Compound & Space group & Case & Functional & Volume [Å^3/atom] & measured \\
\hline
SnCu$_{3}$ & Pmmn & at 3 gigapascals & LDA & 13 & SnCu3 (Pmmn) at ambient pressure: volume 14.05 Å³/atom (diffraction) \\